DFT results

β-SiC by GW (G₀W₀@PBE) => calculated Eg^dir 5.591 eV; vs experiment: smallest direct gap 6.0 eV (3C, 298 K)
BiSbNb2Cl16 (C2, no. 5) by HSE06@PBE => calculated Eg^dir 2.736 eV
BaCsI3 (Pnma, no. 62), -1.5% axial strain in the [001] direction by HSE06@PBE => calculated Eg^dir 4.707 eV
ordered Hf0.5Zr0.5O2 (P-4m2, no. 115) by r²SCAN0 => calculated Eg^dir 7.147 eV
SnTiCa2O6 (I4/m, no. 87), under an applied pressure of 8 GPa by WC => calculated Eg^dir 3.477 eV
ZnSnS3 (P3m1), started as Cm by revPBE+D3 => calculated Eg^dir 0.958 eV
WZ AlAs by PBE0@PBE => calculated Eg^dir 3.142 eV; vs experiment: AlAs (zincblende, F-43m): smallest direct gap 3.0 eV
Al3In3PAs5 (P3m1, no. 156) by HSE06@PBE => calculated Eg^dir 1.131 eV
K2NaAsCl6 (Fm-3m), at 2 GPa by HSE06@PBE => calculated Eg^dir 4.266 eV
ordered Mg0.6Zn0.4O (C2/m, no. 12) by PBE+D3(BJ) => calculated Eg^dir 2.741 eV
GeBi4Te7 (P-3m1, no. 164) by HSEsol => calculated Eg^dir 0.665 eV; vs experiment: band gap 0.17 eV (layered, alternating Bi2Te3 quintuple and GeBi2Te4 septuple layers, PbBi4Te7 type, single crystal, 23 K, ARPES)
ilmenite SnMgO3 by HSE06@PBE => calculated Eg^dir 4.587 eV
ZrI4 (P2/c, no. 13), +1.2% axial strain in the [100] direction by HSE06 => calculated Eg^dir 2.603 eV
ordered ZnSe0.5Te0.5 (Pm, no. 6), biaxially strained by -1.5% in the (001) plane by PBE => calculated Eg^dir 1.183 eV; vs experiment: unstrained ZnSe0.5Te0.5 (alloy, F-43m): band gap 2.12 eV
GaB5N3P3 (P-6m2, no. 187) by rev-vdW-DF2 => calculated Eg^dir 0.655 eV
TiZrPb2O6 (P4mm, no. 99) by PBEsol => calculated Eg^dir 2.027 eV
Zr2TiHfO8 (Immm, no. 71), in the unit cell of HfTiGe2O8 by PBE => calculated Eg^dir 3.103 eV
β-Sn3N4, biaxially strained by -3% in the (0001) plane by SCAN => calculated Eg^dir 0.651 eV; vs experiment: unstrained Sn3N4 (γ, spinel, Fd-3m): band gap 1.6 eV (direct, approximate)
SnO2 (P4_2/nmc, no. 137), in the unit cell of ZrO2 by HSE06 => calculated Eg^dir 2.654 eV; vs experiment: unstrained SnO2 (P42/mnm): optical gap 3.63 eV (powder, diffuse reflectance)
CaCdMg2Te4 (Cm, no. 8) by PBEsol => calculated Eg^dir 1.780 eV
In3Ga4AlSe8 (P3m1), +1% uniaxial strain along [1-100] by HSE06@PBE => calculated Eg^dir 1.206 eV
ordered MoS0.25Se1.75 (P3m1, no. 156) by LDA => calculated Eg^dir 1.005 eV
AlGaIn2N4 (Pm, no. 6), +2% axial strain in the [010] direction by PBEsol => calculated Eg^dir 0.597 eV
CaFe2O4-type Co2CaO4, +1% uniaxial deformation along [100], cell otherwise fixed by revTPSS => calculated Eg^dir 0.797 eV